When a (110) film of BiMnO4 (thickness t ≈ 8 Å (ordered-cell indices), Se substitution at the outermost O sites) is calculated with PBEsol, the density of states within about 0.2 eV of the Fermi level is 0.348 states/eV per atom, the spin polarisation near the Fermi level is 93.89 % and the largest spin moment on one atom is 2.811 μB.
We ran r2SCAN+D4 on Li2O [P42/mnm] and found that its volume is 9.3 Å³/atom. Experiment gives Li2O (Fm-3m) a volume of 8.18 Å³/atom (diffraction).